Computed values

PBE predicts that monoclinic NbW6 (C2/m, No. 12) ((001)-plane biaxial strain: +1%) has a theoretical energy gap of 0.00 eV. PBE gives V2Mo2SSe7 (P3m1) (on the lattice of Nb2Mo2SSe7) a theoretical energy gap of 0.00 eV. As measured, Mg0.5Zn0.5O (alloy) has a band gap of 4.5 eV (film, metastable solid solution). PBE gives trigonal MgZnO2 (P3m1, No. 156) a theoretical energy gap of 1.83 eV. RPBE+D3 gives trigonal Al4SbAs3 (P3m1, No. 156) a theoretical energy gap of 0.66 eV. vdW-DF-C09 predicts that orthorhombic LiY2Zn8In (Pmmm, No. 47) has a theoretical energy gap of 0.00 eV. GW (G0W0@PBE) gives monoclinic Na2Sb2TeSe3 (Pm, No. 6) ((001)-plane biaxial strain: -3%) a theoretical energy gap of 1.31 eV. PBE gives rhombohedral HgB2ZrO6 (R-3, No. 148) a theoretical energy gap of 2.29 eV. RPBE gives a two-dimensional structure of HfZrAs2Br2 a theoretical energy gap of 0.00 eV. HSE06@PBE gives MgZnPI (P3m1) (at 2 GPa) a theoretical energy gap of 1.83 eV. PW91 predicts that tetragonal FeCo3PtNi3 (P4mm, No. 99) has a theoretical energy gap of 0.00 eV. GW (G0W0@PBE) gives trigonal Sn3GeS4Se4 (P-3m1, No. 164) a theoretical energy gap of 0.90 eV. PBE+D3(BJ) gives trigonal GaAlNAs (P3m1, No. 156) ((0001)-plane biaxial strain: +2%) a theoretical energy gap of 0.00 eV. LDA (VWN) gives PbCdTe2 (R-3m) a theoretical energy gap of 0.00 eV. HSE06 predicts that orthorhombic HfTi2VSe8 (Pmmm, No. 47) has a theoretical energy gap of 0.00 eV. LDA predicts that trigonal Sn2SSe3 (P3m1, No. 156) ((0001)-plane biaxial strain: -1.5%) has a theoretical energy gap of 0.36 eV. HSE06 gives trigonal Ge2SbAuO5 (P3m1, No. 156) a theoretical energy gap of 0.00 eV. Measurements on In0.5Ga0.5N (alloy, wurtzite, P63mc) find a band gap of 1.75 eV (film, 295 K, optical absorption). BLYP gives trigonal InGaN2 (P3m1, No. 156) (P3m1 ordered phase, 25% dissimilar pairs) a theoretical energy gap of 0.37 eV. HSE03 gives monoclinic HfSn3O8 (C2/m, No. 12) a theoretical energy gap of 3.12 eV. AM05 predicts that cubic yttrium antimonide (YSb) (Fm-3m, No. 225) (using the ScSb cell parameters) has a theoretical energy gap of 0.00 eV. MS2 gives CO2 (P42/mnm) a theoretical energy gap of 0.91 eV. mBJ gives HgMgSe2 (P3m1) a theoretical energy gap of 1.12 eV. HSE06@PBE gives monoclinic BiSbS3 (Cm, No. 8) a theoretical energy gap of 0.81 eV. PBEsol gives monoclinic ZrSi3O8 (C2, No. 5) a theoretical energy gap of 5.25 eV. PBE gives monoclinic Ni3PdGeSi3 (Pm, No. 6) (using the Pt3PdGeSi3 cell parameters) a theoretical energy gap of 0.00 eV.